First-principles data

Task: estimate the EAM (force field) result for Au (I4/mmm) (remark: doubtful).
Answer: volume 17.0 Å³ per atom
When Au (Fm-3m) is measured, the volume is 16.88 Å³/atom (293 K, diffraction).

Q: What does PET-OMat-S (machine-learned potential) give for Cd7Te8Zn (P3m1)?
A: The shear modulus (Hill average) is 13.30 GPa, the Young's modulus (Hill average) is 35.35 GPa, the elastic constant C11 is 52.91 GPa, the elastic constant C12 is 27.58 GPa, the elastic constant C13 is 22.05 GPa and the elastic constant C33 is 60.24 GPa.